PBEsol+DMFT predicts that trigonal AlRu2 (P-3m1, No. 164) (remark: not the ground state) has a largest paramagnetic-state d-shell local moment at long times of 1.217 μ_B and a largest instantaneous d-shell magnetic moment of 1.890 μ_B.

PBEsol predicts that tetragonal Co2GeNi2Si (P4mm, No. 99) (on the lattice of Pd2Ni2GeSi) has a computed Eg of 0.00 eV.

HSE06 predicts that L12 Ir3Ti (at 20 GPa) has a DOS near EF (about ±0.2 eV) of 0.454 states/eV per atom and a mean carrier speed at the Fermi energy of 6.137 10⁵ m/s.

AM05 gives tetragonal As2Ba2MnO2Zn2 (I4/mmm, No. 139) (+1% biaxial strain in the (001) plane) a magnetic moment per atom of 0.54 μB/atom.

r²SCAN+D4 gives trigonal Ca2H2Se (P-3m1, No. 164) a volume of 18.5 Å3/atom.

PBEsol predicts that trigonal GePb2 (P3m1, No. 156) has a volume of 34.6 Å3/atom.

r2SCAN predicts that Al4SnO8 (C2/m) (remark: without LO-TO splitting) has a top zone-centre optical mode of 873 1/cm.

PBEsol gives rhombohedral lithium indium ditelluride (R-3m, No. 166) a lowest zone-center optical phonon frequency (negative if imaginary) of 45.35 1/cm.

PET-OMat-S (machine-learned potential) predicts that rhombohedral AlGa2In2N5 (R3m, No. 160) has a volume of 13.2 Å3/atom.

r2SCAN gives monoclinic LiO8 (Cm, No. 8) (at 3 GPa) a lowest zone-center optical phonon frequency (negative if imaginary) of -46.85 1/cm.

HSE06 predicts that hexagonal BaHMgP (P63mc, No. 186) (-2% biaxial strain in the (0001) plane) has a volume of 22.4 Å3/atom.

PBEsol predicts that In5AlP6 (R3) has an effective mass of electrons of 0.08 m₀.

PET-MAD-S 1.6 (machine-learned potential) gives TaIr2Cu (I4/mmm) (+1.6% biaxial strain in the (001) plane) a volume of 14.8 Å3/atom.

vdW-DF3-opt1 gives trigonal Cd5S5SeZn (P3m1, No. 156) (remark: doubtful: it includes the strain energy of another functional's geometry) a ΔEf of -0.69 eV per atom.

r²SCAN+D4 predicts that CuAg2C3N3SeS2 (Cm) (remark: doubtful: it includes the strain energy of another functional's geometry) has a ΔH_mix relative to CuAg2C3N3S3 (Cm) and CuAg2C3N3Se3 (Cm) of -0.867 meV atom⁻¹.

HISS gives orthorhombic CN2SiTa4 (Pmm2, No. 25) a computed Eg of 0.00 eV.

PET-OMat-S+D3(BJ) (machine-learned potential) predicts that rhombohedral HgO3Sr2 (R-3m, No. 166) has a lowest zone-center optical phonon frequency (negative if imaginary) of 43.39 1/cm.

PBEsol gives tetragonal As5BGa2In2 (I-4m2, No. 119) (+1.5% uniaxial strain along [110]) (remark: without LO-TO splitting) a top zone-centre optical mode of 510 1/cm.

MS0 predicts that gamma-copper monobromide (F-43m, No. 216) has a computed Eg of 0.84 eV. Experiment gives CuBr (F-43m) a band gap of 3.08 eV (cubic (Td), single crystal, direct).

LDA predicts that GaB4As5 (Cm) has a ΔEf of 0.00 eV per atom.

PBEsol predicts that Ru5Al (P-62m) (on the lattice of Cu5Al) has a room-temperature resistivity of 28.5 μΩ·cm.

r2SCAN gives hexagonal BaGeO6Te (P-6c2, No. 188) a hole effective mass (harmonic mean over directions) of 1.712 m₀.

r2SCAN predicts that Fe7Ga (I4/mmm) (+3% biaxial strain in the (110) plane, other dimensions held) has a DOS near EF (about ±0.2 eV) of 0.606 states/eV per atom, a spin polarization P close to the Fermi level of -45.61 %, a largest on-site spin moment of 2.810 μ_B, a total energy per atom referenced to zero strain of 21.02 meV atom⁻¹ and a direction-averaged in-plane stress σip (positive for tension) of 8.730 GPa.

MACE-MPA-0 (machine-learned potential) predicts that tetragonal CuGe2Ni2Pd (P4mm, No. 99) has a ΔEf of -0.26 eV per atom.

HSE06 gives HgCd3O4 (Pmmm) (+3% uniaxial strain along [010]) a computed Eg of 0.00 eV.

PBEsol predicts that tetragonal CuInO3SSr2 (P4/nmm, No. 129) has a ΔEf of -1.88 eV per atom.

optB88-vdW gives orthorhombic B8BaCaNb2 (Immm, No. 71) (remark: doubtful: it includes the strain energy of another functional's geometry) a ΔH_mix relative to CaNbB4 (P6/mmm) and BaNbB4 (P6/mmm) of 44.80 meV atom⁻¹.

r²SCAN+SOC gives Na2SrPbBr6 (R3) a volume of 33.6 Å3/atom.

PBEsol+D3(BJ) predicts that β-tritin tetranitride (remark: doubtful: the gap is so narrow that the bands may be crossed or inverted) has a computed Eg of 0.09 eV. Measurements on Sn3N4 (Fd-3m) find a band gap of 1.6 eV (powder, soft X-ray absorption and emission spectroscopy).

r2SCAN predicts that cubic PdRuSc2 (Fm-3m, No. 225) has a computed Eg of 0.00 eV.

r2SCAN gives tetragonal Ga2MgTi (P4/mmm, No. 123) (+0.8% uniaxial strain along [001]) a volume of 16.2 Å3/atom.

PBEsol gives BaAg2S2 (P-3m1) a lowest zone-center optical phonon frequency (negative if imaginary) of 53.77 1/cm.